compound; space group; theory; volume [Å³ per atom]; experimental value
rhombohedral Al7Cs; R-3m, no. 166; GGA-PBE; 25.1; -
tetragonal ditellurium iodide (Te2I); P4/nmm, no. 129; r2SCAN+rVV10; 37.3; Te2I (Pnma): volume 35.98 Å³/atom (diffraction)
K2Si4O9; P63/m; r²SCAN; 12.0; volume 12.00 Å³/atom (diffraction)
Na2ScO2F; P-3m1; BEEF-vdW; 12.3; -
rhombohedral Ba11Cl4Te9; R-3m, no. 166; r2SCAN+rVV10; 40.6; -
BaCu5S4; Imm2; r²SCAN; 17.6; -
cubic Cr2Na6O9; Fm-3m, no. 225; r²SCAN; 14.1; -
cubic Ba2HfO6Pb; Fm-3m, no. 225; r²SCAN; 15.1; -
rhombohedral potassium lanthanum sulfide (KLaS2); R-3m, no. 166; r²SCAN; 29.1; volume 28.79 Å³/atom (300 K, diffraction)
CeSi; Cmcm; GGA-PBE; 23.5; CeSi (Pnma): volume 24.42 Å³/atom (diffraction)
PrPt3; Pm-3m; r²SCAN; 18.4; -
triclinic Cs8O9Sb2; P-1, no. 2; GGA-PBE; 28.3; -
matlockite-type barium fluorochloride; -; r²SCAN; 23.4; volume 23.56 Å³/atom (diffraction)
trigonal zirconium molybdate (ZrMo2O8); P-3m1, no. 164; r2SCAN+rVV10; 15.3; ZrMo2O8 (C2/c): volume 13.00 Å³/atom (diffraction)
triclinic Se7Si3Te3Tl8; P1, no. 1; HSE06+D3; 29.6; -
tetragonal lanthanum copper oxyselenide (LaCuOSe); P4/nmm, no. 129; r2SCAN+rVV10; 17.8; volume 18.19 Å³/atom (diffraction)
orthorhombic B4UW; Cmmm, no. 65; r²SCAN; 10.6; -
Cs2CdS2; I4/mmm; r2SCAN+rVV10; 42.3; -
CrVO4-type indium phosphate; -; r²SCAN; 12.2; volume 11.75 Å³/atom (diffraction)
AcUO4; C2/m; r²SCAN; 14.8; -
tetragonal Ba2F6Ni; I4/mmm, no. 139; r2SCAN+U; 14.9; -
hexagonal AlCOSc; P6_3mc, no. 186; HSE; 11.5; AlCOSc (R-3m): volume 11.55 Å³/atom (293 K, diffraction)
orthorhombic BrGaTe; Pnnm, no. 58; r2SCAN+D4; 31.3; -
tetragonal CeIr2Si2; I4/mmm, no. 139; r²SCAN; 17.0; volume 17.00 Å³/atom (diffraction)
rock-salt TiN; Fm-3m; GGA-PBE; 9.6; volume 9.51 Å³/atom (diffraction)
cubic NaPdSb; F-43m, no. 216; r²SCAN; 22.0; -
wolframite-type scandium tantalate; -; r²SCAN; 11.7; -
tetragonal GeS2Th3; I4/mmm, no. 139; GGA-PBE; 25.0; -
hexagonal CdCs2Pt3Tl4; P6_3/mmc, no. 194; r²SCAN; 30.4; -
rhombohedral AlC4YZr4; R3m, no. 160; r²SCAN; 15.5; -
orthorhombic barium metasilicate (BaSiO3); P2_12_12_1, no. 19; r²SCAN; 16.1; -
tetragonal Cl2O2Sr2Zn; I4/mmm, no. 139; r²SCAN; 18.1; -